Calculated properties

Q: What does DFT (PBEsol) give for Cu2GaAl2 (space group P3m1)?
A: The cell length a is 4.119 Å, the lattice parameter c is 4.994 Å, the crystallographic density D$_{x}$ is 5.674 g/cm^3, the average nearest-neighbor distance is 2.464 Å and the minimum distance between any two atoms is 2.453 Å.

Q: What does DFT (PBE) give for the point defect Ni$_{Ag}$ in In$_{4}$CuAg (space group #97) (1 in 4)?
A: The cell length a is 6.810 Å, the lattice parameter c is 5.514 Å, the average bond length at the dopant site (10 nearest neighbors) is 2.783 Å and the ΔV/V (per-atom volumes) is -2.649 %.

Task: estimate the DFT (PBEsol) result for Al$_{4}$CuRu (space group #123).
Answer: cell length a 4.112 Å, lattice parameter c 5.783 Å, crystallographic density D$_{x}$ 4.629 g/cm^3, average nearest-neighbor distance 2.510 Å and minimum distance between any two atoms 2.509 Å

Q: What does DFT (PBE) give for InB$_{2}$Sb$_{3}$ (space group #44)?
A: The cell length a is 3.954 Å, the unit-cell edge length b is 12.08 Å, the lattice parameter c is 5.833 Å, the crystallographic density D$_{x}$ is 5.982 g/cm^3, the average nearest-neighbor distance is 2.392 Å and the minimum distance between any two atoms is 2.315 Å.

Q: What does PBE+D3(BJ) give for Br substituting for S in Hf2SSe2Te (space group P3m1) (under +1.2% of biaxial strain in the (0001) plane (on the ordered crystal's own axes), 1 in 4)?
A: The cell length a is 3.755 Å, the lattice parameter c is 12.38 Å, the average bond length at the dopant site (3 nearest neighbors) is 2.808 Å and the ΔV/V (per-atom volumes) is 0.956 %.

Task: estimate the DFT (PBEsol) result for the point defect Zr$_{Sc}$ in B2 AlSc (1 in 16).
Answer: cell length a 3.344 Å, average bond length at the dopant site (8 nearest neighbors) 2.906 Å and ΔV/V (per-atom volumes) -0.005 %

Q: What does DFT (PBEsol) give for a thin (010)-oriented layer of titanium monosilicide (about 12 Å thick)?
A: The cell length a is 3.631 Å, the unit-cell edge length b is 3.786 Å, the average nearest-neighbor distance is 2.624 Å and the vertical height h between the lowest and highest atoms is 10.42 Å.

Task: estimate the DFT (PBEsol) result for Cl substituting for O (next to 2 Ir and 1 Ru) in RuIrO4 (space group Cmmm) (under -1.5% of biaxial strain in the (100) plane ({110} on the underlying tetragonal axes), 1 in 16).
Answer: cell length a 6.232 Å, unit-cell edge length b 6.616 Å, lattice parameter c 3.087 Å, average bond length at the dopant site (3 nearest neighbors) 2.190 Å and ΔV/V (per-atom volumes) 3.739 %

Task: estimate the DFT (PBE) result for the point defect Al$_{Si}$ (next to 1 Mo, 5 Si and 4 W) in MoW$_{3}$Si$_{8}$ (space group #47) (1 in 16).
Answer: cell length a 3.227 Å, unit-cell edge length b 6.463 Å, lattice parameter c 7.925 Å, average bond length at the dopant site (10 nearest neighbors) 2.651 Å and ΔV/V (per-atom volumes) 0.634 %

Q: What does DFT (PBE) give for Ge substituting for As in CuAu-I ordered InGaAs2 (space group P-4m2) (6.25% Ge)?
A: The cell length a is 4.211 Å, the lattice parameter c is 6.011 Å, the average bond length at the dopant site (4 nearest neighbors) is 2.551 Å and the ΔV/V (per-atom volumes) is 0.075 %.

Q: What does DFT (PBEsol) give for the point defect Mn$_{Ni}$ in C15 Ni$_{2}$Ca (25% Mn)?
A: The cell length a is 7.217 Å, the average bond length at the dopant site (6 nearest neighbors) is 2.499 Å and the ΔV/V (per-atom volumes) is 5.945 %.

Q: What does DFT (PBEsol) give for a (010) film of NiSi2P3 (about 11 Å thick (on the ordered crystal's own axes))?
A: The cell length a is 3.499 Å, the unit-cell edge length b is 5.283 Å, the average nearest-neighbor distance is 2.237 Å and the vertical height h between the lowest and highest atoms is 10.05 Å.

Task: estimate the r2SCAN meta-GGA result for MoNb (space group #35).
Answer: cell length a 3.213 Å, unit-cell edge length b 4.594 Å and lattice parameter c 13.58 Å

Task: estimate the DFT (PBE) result for the point defect In$_{Cr}$ in CrBaO$_{2}$ (space group #123) (1 in 8).
Answer: cell length a 4.067 Å, lattice parameter c 3.896 Å, average bond length at the dopant site (4 nearest neighbors) 2.239 Å and ΔV/V (per-atom volumes) 2.304 %

Q: What does DFT (PBE) give for the point defect In$_{Ge}$ (site 1 of 2) in HfGe$_{2}$SiO$_{8}$ (space group #47) (1 in 6)?
A: The cell length a is 2.971 Å, the unit-cell edge length b is 6.370 Å, the lattice parameter c is 6.671 Å, the average bond length at the dopant site (6 nearest neighbors) is 2.139 Å and the ΔV/V (per-atom volumes) is 3.769 %.

Q: What does DFT (PBE) give for MnP-type MoAs (space group Pnma)?
A: The cell length a is 6.043 Å, the unit-cell edge length b is 3.380 Å, the lattice parameter c is 6.433 Å, the crystallographic density D$_{x}$ is 8.639 g/cm^3, the average nearest-neighbor distance is 2.547 Å and the minimum distance between any two atoms is 2.547 Å.

Q: What does rev-vdW-DF2 give for MoPtSe$_{3}$Te (space group #156)?
A: The cell length a is 3.488 Å and the lattice parameter c is 12.63 Å.

Task: estimate the DFT (PBEsol) result for Ge$_{4}$Si$_{3}$ (space group #8).
Answer: cell length a 6.811 Å, unit-cell edge length b 3.933 Å and lattice parameter c 22.55 Å

Q: What does DFT (PBE) give for AlGa$_{2}$In$_{3}$N$_{6}$ (space group #156)?
A: The cell length a is 3.375 Å and the lattice parameter c is 16.60 Å.

Task: estimate the DFT (PBEsol) result for In substituting for Sn in Nb2CSn MAX phase (space group P63/mmc) (1 in 8).
Answer: cell length a 3.219 Å, lattice parameter c 13.84 Å, average bond length at the dopant site (12 nearest neighbors) 3.099 Å and ΔV/V (per-atom volumes) -0.132 %

Task: estimate the r2SCAN meta-GGA result for MnSeO3 (space group Pnma) (remark: not the ground state).
Answer: cell length a 6.090 Å, unit-cell edge length b 7.845 Å, lattice parameter c 5.152 Å, crystallographic density D$_{x}$ 4.909 g/cm^3, average nearest-neighbor distance 1.815 Å and minimum distance between any two atoms 1.725 Å
In experiments on MnSeO3 (Pnma), a = 6.094, b = 7.865, c = 5.143 Å (295 K, powder XRD, on the paper's own axes).

Task: estimate the PBE+D3(BJ) result for As substituting for Se (site 2 of 7) in W4SSe7 (space group P3m1) (1 in 21).
Answer: cell length a 3.267 Å, lattice parameter c 25.30 Å, average bond length at the dopant site (3 nearest neighbors) 2.538 Å and ΔV/V (per-atom volumes) -0.308 %

Task: estimate the DFT (PBE) result for Pb3C2Ge (space group P3m1).
Answer: cell length a 3.982 Å, lattice parameter c 10.33 Å, crystallographic density D$_{x}$ 8.406 g/cm^3, average nearest-neighbor distance 2.398 Å and minimum distance between any two atoms 2.295 Å

Q: What does PBE+D3(BJ) give for In$_{4}$Se$_{3}$S (space group #156)?
A: The cell length a is 3.994 Å and the lattice parameter c is 16.62 Å.

Task: estimate the DFT (PBEsol) result for Hg$_{4}$TeS$_{3}$ (space group #215).
Answer: cell length a 6.038 Å

Task: estimate the r2SCAN+D3(BJ) result for the point defect Ti$_{Hf}$ in SnNbHfS$_{6}$ (space group #156) (1 in 4).
Answer: cell length a 3.540 Å, lattice parameter c 17.63 Å, average bond length at the dopant site (6 nearest neighbors) 2.446 Å and ΔV/V (per-atom volumes) -1.285 %

Q: What does DFT (PBEsol) give for InIrLi$_{2}$ (space group #216)?
A: The cell length a is 6.238 Å.

Task: estimate the DFT (PBEsol) result for the point defect Te$_{Sb}$ (next to 3 Al and 1 In) in AlIn$_{4}$P$_{3}$Sb$_{2}$ (space group #8) (1 in 6).
Answer: cell length a 7.477 Å, unit-cell edge length b 4.297 Å, lattice parameter c 17.70 Å, average bond length at the dopant site (4 nearest neighbors) 2.799 Å and ΔV/V (per-atom volumes) 1.177 %

Q: What does DFT (PBE) give for gallium antimonide-I?
A: The cell length a is 6.214 Å, the average nearest-neighbor distance is 2.691 Å and the mean bond length at the Sb site for 4-fold coordination is 2.691 Å.
When GaSb (F-43m) is measured, a = 6.12 Å (zincblende, 293 K).

Task: estimate the r2SCAN meta-GGA result for S substituting for As in B3P2As (space group Imm2) (1 in 5).
Answer: cell length a 3.242 Å, unit-cell edge length b 9.789 Å, lattice parameter c 4.593 Å, average bond length at the dopant site (4 nearest neighbors) 2.015 Å and ΔV/V (per-atom volumes) -1.132 %

Task: estimate the DFT (PBE) result for NbTa$_{2}$C$_{2}$Si (space group #107).
Answer: cell length a 3.091 Å and lattice parameter c 17.76 Å

Task: estimate the DFT (PBE) result for Pb$_{3}$STe$_{2}$ (space group #164).
Answer: cell length a 4.505 Å, lattice parameter c 11.05 Å, crystallographic density D$_{x}$ 7.770 g/cm^3, average nearest-neighbor distance 3.154 Å and minimum distance between any two atoms 3.052 Å